CsOH [No. 36] was studied in B3LYP, where its formation energy equals -1.35 eV/atom. Measurements on CsOH (II) find a formation enthalpy of -407 kJ/mol, or -1.41 eV/atom.
A15 Mo3Ga [Pm-3n] was studied in r2SCAN0, where its formation energy equals -0.20 eV/atom. Measurements on it find a formation enthalpy of -0.172 eV/atom (powder, high-temperature direct synthesis calorimetry).
scheelite CaWO4 was studied in r2SCAN+rVV10, where its formation energy equals -2.91 eV/atom. Experimentally, it has a formation enthalpy of -392.5 kcal/mol, or -2.837 eV/atom (298 K).
Within PET-OMat (a learned potential that was trained on PBE), at its own relaxed structure and not DFT's, CsCl-type YCu is found to have a formation energy of -0.25 eV/atom. Experiment gives it a formation enthalpy of -39 kJ/mol.
Within PBE+D3, tetragonal CsPb2Br5 is found to have a formation energy of -1.19 eV/atom.
Sn2Ta2O7 [Fd-3m] was studied in r2SCANh, where its formation energy equals -2.35 eV/atom.
Within r2SCAN, corrected for spin-orbit coupling, ZrGeTe4 [Cmc21] is found to have a formation energy of -0.59 eV/atom.
Fe3C-type Pd3Si was studied in hybrid DFT (HSE06), where its formation energy equals -0.74 eV/atom. When it is measured, the formation enthalpy is -252.3 kJ/mol, or -0.65373 eV/atom.